DFT results

According to MACE-MPA-0 (machine-learned potential), Co1 Ir2 Nb1 [Amm2, No. 38] (remark: without LO-TO splitting) has a highest Γ-point phonon frequency of 202 cm-1.

According to HSE06, Hf2RhCu3Al2 [P3m1] has a V/N of 16 Å³/atom.

At the PBEsol level, ordered PtGeS<sub>0.5</sub>Se<sub>1.5</sub> [I4/mmm, No. 139] (pressurized to 4 GPa) shows a R(589 nm) of 68.15 %, a refractive index n (λ = 589 nm) of 2.721, an absorption index k at 589 nm of 4.509, a refractive index n (λ = 193 nm) of 1.117 and an absorption index k at 193 nm of 1.833.

According to PBEsol+D3(BJ), Cu2SiTe3 [Cc] has a calculated bandgap energy of 0.3 eV.

At the r²SCAN+rVV10 level, Hf2 S5 Se1 V1 [Cm, No. 8] shows a V/N of 21 Å³/atom.

According to PBEsol, Cs3MoO8 [I-42m] has a V/N of 18 Å³/atom.

At the HSE06 level, Ga1 Ru8 [I4/mmm, No. 139] shows a heat of formation of 0.0 eV/atom.

At the r2SCAN level, Ag2 Ge1 S3 [Cc, No. 9] shows a V/N of 22 Å³/atom. When Ag2 Ge1 S3 (Cmc21) is measured, the volume is 22.06 Å³/atom (diffraction).

According to r2SCAN, MgGa2Se3Te [C2] has a hole eff. mass (directional harmonic avg.) of 0.505 m₀ and an energy relative to the P1 ordering with 50% unlike pairs of 8.430 meV atom⁻¹.

At the r2SCAN level, Ni3 Rh4 [Cm, No. 8] (pressurized to 2.5 GPa) shows an electronic density of states near the Fermi level (within about 0.2 eV) of 1.192 states/eV per atom, a DOS spin polarization near E<sub>F</sub> of -18.39 % and a maximum spin magnetic moment on a single atom of 0.881 Bohr magnetons.

At the MS2 level, ordered HgAlSe<sub>0.5</sub>Te<sub>1.5</sub> [C2, No. 5] shows a calculated bandgap energy of 0.0 eV.

According to r2SCAN, Ag5 Cu1 [P4/mmm, No. 123] has an electronic density of states near the Fermi level (within about 0.2 eV) of 0.260 states/eV per atom, a Hill shear modulus of 25.94 GPa, an isotropic Young's modulus in the Voigt–Reuss–Hill (VRH) scheme of 72.15 GPa, a c<sub>11</sub> of 149.2 GPa, a c<sub>12</sub> of 79.28 GPa and a c<sub>13</sub> of 103.0 GPa.